DFT results

[r²SCAN] Sn8S4SeTe3 (C2/m, no. 12): volume = 28 Å³ per atom
[PBEsol] LiTaO3 (Pnma), at 3 GPa: volume = 10 Å³ per atom [measured: LiTaO3 (R3c) at ambient pressure: volume 10.57 Å³/atom (293 K, diffraction)]
[CHGNet 0.3.0 (machine-learned potential)] V3GeN (Cmcm), +2.4% biaxial strain in the (001) plane: volume = 12 Å³ per atom
[MACE-MPA-0 (machine-learned potential)] Th4N2Sb2SO (C222, no. 21): volume = 22 Å³ per atom
[r²SCAN] Mo3Co3Ag2 (Pmm2, no. 25) (remark: doubtful): volume = 14 Å³ per atom
[PBEsol] MnCo2Ni9 (P4/mmm): volume = 11 Å³ per atom
[HSE06+D3(BJ)] C4H9As7 (P21/m, no. 11): volume = 15 Å³ per atom
[AM05] Ba2Sr2Zn (I4/mmm), +2.25% uniaxial strain along [100]: volume = 41 Å³ per atom
[LDA] CrAu3 (Pm-3m, no. 221), -2% isotropic strain within the (001) plane: volume = 16 Å³ per atom
[CHGNet 0.3.0 (machine-learned potential)] CuBSSe (Cc, no. 9): volume = 16 Å³ per atom
[r²SCAN] LiAgIn2Se4 (Ama2): volume = 27 Å³ per atom
[HSE06] TiCu2 (Cmcm, no. 63) (remark: doubtful): volume = 14 Å³ per atom
[BEEF-vdW] AgHgPS4 (I-4): volume = 26 Å³ per atom
[MACE-MPA-0 (machine-learned potential)] TaFe2B (Cmcm, no. 63): volume = 11 Å³ per atom
[rev-vdW-DF2] VMo3Se7Te (P3m1): volume = 21 Å³ per atom
[PBEsol] Y2MoO6 (Ccce, no. 68): volume = 13 Å³ per atom [measured: Y2MoO6 (C2/c): volume 12.70 Å³/atom (diffraction)]